We ran LDA on alpha-Si$_3$N$_4$ [P31c] (remark: doubtful: it includes the strain energy of another functional's geometry) and found that its formation energy is -1.40 eV/atom. In the lab, it shows a formation enthalpy of -1.227 eV/atom (powder, 298.15 K, fluorine combustion calorimetry).